Computed values

Measurements on MnP (Pnma) find a = 5.916 Å (orthorhombic, distorted NiAs type (Pbnm setting), single crystal, Pbnm setting, on the paper's own axes) and a density of 5.776 g/cm³ (X-ray). DFT-PBEsol predicts that MnP in #62 has a lattice constant a of 5.144 Å, a lattice constant b of 3.073 Å, a lattice constant c of 5.797 Å, a density of 6.228 g/cm³, a mean distance to the nearest neighbour of 2.242 Å and a shortest distance between two atoms of 2.242 Å.